YAuPb (F-43m), (110) surface, 14.3 Å film by DFT-PBEsol -> density of states within about 0.2 eV of the Fermi energy 0.390 states/eV per atom
Zn2CaSb2 (P-3m1, no. 164), gallium-on-zinc substitution (Ga(Zn)), 1-in-12 replacement by SevenNet-l3i5 (machine-learned potential) -> energy of substitution 0.14 eV
hafnium(IV) chloride (P2/c, no. 13) by DFT (LDA) (remark: doubtful: it includes the strain energy of another functional's geometry) -> formation energy per atom -2.04 eV/atom; vs observed: formation enthalpy -991 kJ/mol
VMoS4 (P-6m2, no. 187), aluminum-on-vanadium substitution (Al(V)), 1-in-4 replacement by r2SCAN+D3(BJ) -> density of states within about 0.4 eV of the Fermi energy 0.295 states/eV per atom, DOS spin polarization near EF 41.26 %, net μ_spin per cell 2.594 Bohr magnetons, max. atomic spin moment ms 0.918 Bohr magnetons
Hf3Se5Te (R3), sheet, 1 layer by PBE+D3(BJ) -> electron effective mass m* 0.30 m₀
γ-gallium monoselenide, 2D sheet, 1-layer by HSE06@PBE -> theoretical smallest direct gap 2.937 eV; vs observed: GaSe (R3m): band gap 2.3 eV (film, doped, 3 layers, 77 K, Scanning tunnelling spectroscopy)
ordered Sn0.125Si0.875 (P-43m, no. 215), neutral tin vacancy (V(Sn)), supercell of 32 atoms by DFT-PBE (remark: doubtful: the moment doesn't fit the electron count, so bands are partly filled on this k-mesh) -> net μ_spin per cell 0.664 Bohr magnetons, max. atomic spin moment ms 0.040 Bohr magnetons
VTaSc2O8 (I-4, no. 82) by DFT (r2SCAN) -> V/N 10.7 Å3/atom